First-principles data

AlGaFe2 in Pm-3m, Cu-for-Ga substitution (Cu_{Ga}) (site 1 of 2), 1 out of 8 by DFT-PBEsol => D(E) averaged from about 0.4 eV below to about 0.4 eV above EF 1.089 states/eV per atom, spin polarisation in the vicinity of the Fermi level -56.64 %, net spin magnetization integrated over the cell 12.24 Bohr magnetons, maximum local spin moment 1.106 Bohr magnetons
SnGaAg4Sb2 in Pmm2 by TM (remark: doubtful: the cell isn't fully relaxed) => D(E) averaged from about 0.4 eV below to about 0.4 eV above EF 0.323 states/eV per atom
NbTiHf3N5 in R3m, neutral antisite Hf on the Nb sublattice (Hf_{Nb}), 40-atom supercell by DFT-PBEsol => D(E) averaged from about 0.4 eV below to about 0.4 eV above EF 0.346 states/eV per atom
TiSnPt2Se8 in P-1, Cl substituting for Se (site 4 of 4), 1 in 16 by DFT (r2SCAN) => D(E) averaged from about 0.4 eV below to about 0.4 eV above EF 0.235 states/eV per atom
Ag4Al7 in P1, neutral Ag vacancy (site 4 of 4), 33-atom cell by DFT (LDA) => D(E) averaged from about 0.4 eV below to about 0.4 eV above EF 0.332 states/eV per atom
SnCuAg2Se4 in I-4, Fe-for-Cu substitution (Fe_{Cu}), 1 out of 4 by DFT-PBEsol => D(E) averaged from about 0.4 eV below to about 0.4 eV above EF 0.454 states/eV per atom, spin polarisation in the vicinity of the Fermi level 0.30 %, net spin magnetization integrated over the cell 3.897 Bohr magnetons, maximum local spin moment 3.096 Bohr magnetons
Zr3Ti3Ge2Si in P31m, neutral Ge vacancy, 27-atom cell by DFT (LDA) => D(E) averaged from about 0.4 eV below to about 0.4 eV above EF 0.785 states/eV per atom
Zn2Ca2SrSi2 in R-3m, neutral Zn vacancy (V_{Zn}), 28-atom supercell by r2SCAN+SOC => D(E) averaged from about 0.4 eV below to about 0.4 eV above EF 0.461 states/eV per atom
Ti3PtSe6 in R-3, neutral Pt-on-Se antisite, 30-atom cell by hybrid DFT (HSE06) (remark: doubtful: the average over energy may be far from the value at the Fermi level itself, and can even change the other way) => D(E) averaged from about 0.4 eV below to about 0.4 eV above EF 0.335 states/eV per atom
Zn5Ag5Sr2 in Pmmm, Zr-for-Sr substitution (Zr_{Sr}) (next to 10 Ag and 8 Zn), 1 out of 4 by DFT (r2SCAN) => D(E) averaged from about 0.4 eV below to about 0.4 eV above EF 0.460 states/eV per atom
Pt8Ti in I4/mmm by DFT (r2SCAN) => D(E) averaged from about 0.4 eV below to about 0.4 eV above EF 0.797 states/eV per atom
Mg2ZrRh4Ge in P4/mmm by MS1 => D(E) averaged from about 0.4 eV below to about 0.4 eV above EF 0.271 states/eV per atom
Al7Cu2Sc3 in C2/m, Ge-for-Al substitution (Ge_{Al}) (6-fold site), 1 out of 21 by HISS => D(E) averaged from about 0.4 eV below to about 0.4 eV above EF 0.285 states/eV per atom
Ge6C in R3m, neutral Ge vacancy (V_{Ge}) (site 4 of 12), 42-atom supercell by DFT (r2SCAN) => D(E) averaged from about 0.4 eV below to about 0.4 eV above EF 0.187 states/eV per atom
W2SeTe3, neutral antisite Te on the Se sublattice (Te_{Se}) in a sheet, 36-atom supercell by DFT (LDA) => D(E) averaged from about 0.4 eV below to about 0.4 eV above EF 0.237 states/eV per atom
Zn11Sr in I41/amd, Au-for-Zn substitution (Au_{Zn}) (site 1 of 3), 1 out of 22 by DFT (r2SCAN) => D(E) averaged from about 0.4 eV below to about 0.4 eV above EF 0.196 states/eV per atom
La4AgGa in P4/mcc, Ca substituting for La, 1 in 16 by DFT (r2SCAN) => D(E) averaged from about 0.4 eV below to about 0.4 eV above EF 1.173 states/eV per atom
Sn2Cu3Ni3 in Pmmm by HISS => D(E) averaged from about 0.4 eV below to about 0.4 eV above EF 0.320 states/eV per atom
Al8C3N4 in R-3m, Fe-for-Al substitution (Fe_{Al}) (next to 1 C and 3 N), 1 out of 24 by hybrid DFT (HSE06) => D(E) averaged from about 0.4 eV below to about 0.4 eV above EF 0.061 states/eV per atom, spin polarisation in the vicinity of the Fermi level 11.26 %, net spin magnetization integrated over the cell 4.839 Bohr magnetons, maximum local spin moment 3.797 Bohr magnetons
NiPd2CoFe4 in P4/mmm, neutral Co vacancy (V_{Co}), 32-atom supercell by DFT-PBEsol => D(E) averaged from about 0.4 eV below to about 0.4 eV above EF 0.888 states/eV per atom, spin polarisation in the vicinity of the Fermi level -44.95 %, net spin magnetization integrated over the cell 53.82 Bohr magnetons, maximum local spin moment 2.828 Bohr magnetons
phi-In2Ag, Ir-for-In substitution (Ir_{In}), 1 out of 16 by DFT-PBEsol => D(E) averaged from about 0.4 eV below to about 0.4 eV above EF 0.386 states/eV per atom
NaCl-type cupric oxide by vdW-DF-C09 => D(E) averaged from about 0.4 eV below to about 0.4 eV above EF 0.716 states/eV per atom, Hill-averaged shear modulus GH 53.13 GPa, VRH-averaged elastic modulus E 146.6 GPa, c11 281.3 GPa, c12 164.1 GPa, c44 49.77 GPa [experiment: CuO (C2/c): shear modulus 47 GPa (polycrystal, measured elastic data extrapolated to full density), Young's modulus 125 GPa (polycrystal, measured elastic data extrapolated to full density)]
FePtNi3 in Cm by rMS-RPBEl => D(E) averaged from about 0.4 eV below to about 0.4 eV above EF 0.934 states/eV per atom, spin polarisation in the vicinity of the Fermi level -62.78 %, maximum local spin moment 2.867 Bohr magnetons
Hf2TiMoC2N2 in C2 by DFT (r2SCAN) => D(E) averaged from about 0.4 eV below to about 0.4 eV above EF 0.339 states/eV per atom, formation energy referenced to the Imm2 phases of Ti3MoC2N2 and Hf3MoC2N2 29.17 meV per atom
MoZrCN in P3 by AM05 => D(E) averaged from about 0.4 eV below to about 0.4 eV above EF 0.466 states/eV per atom
zeta′-SnAu5 by hybrid DFT (HSE06) => D(E) averaged from about 0.4 eV below to about 0.4 eV above EF 0.238 states/eV per atom
Cr3Ti3HfN7 in I4mm by LDA+U (remark: not the ground state) => D(E) averaged from about 0.4 eV below to about 0.4 eV above EF 0.331 states/eV per atom, spin polarisation in the vicinity of the Fermi level 8.17 %, maximum local spin moment 2.878 Bohr magnetons
Fe6ZrGe4 in R-3m by SOGGA (remark: not the ground state) => D(E) averaged from about 0.4 eV below to about 0.4 eV above EF 0.942 states/eV per atom, spin polarisation in the vicinity of the Fermi level -23.49 %, maximum local spin moment 2.265 Bohr magnetons
AlCuSrN in P4/nmm by BLYP => D(E) averaged from about 0.4 eV below to about 0.4 eV above EF 0.264 states/eV per atom
yttrium disilicide (YSi2) in P6/mmm, Na-for-Si substitution (Na_{Si}), dopant: Na, 2.78% by hybrid DFT (HSE06) => D(E) averaged from about 0.4 eV below to about 0.4 eV above EF 0.446 states/eV per atom
Y2Pt4InGa3 in P-4m2 by DFT-PBEsol => D(E) averaged from about 0.4 eV below to about 0.4 eV above EF 0.484 states/eV per atom
L1₂-ordered AgPt3 by HISS => D(E) averaged from about 0.4 eV below to about 0.4 eV above EF 0.578 states/eV per atom